| Crystal | Space group | System | Method | Volume [Å³/atom] | experiment |
|---|---|---|---|---|---|
| B2 RuGa | Pm$\bar{3}$m | under an applied pressure of 4.5 GPa | DFT (r2SCAN) | 13.2 | RuGa (Pm-3m) at ambient pressure: volume = 13.64 Å³/atom (diffraction) |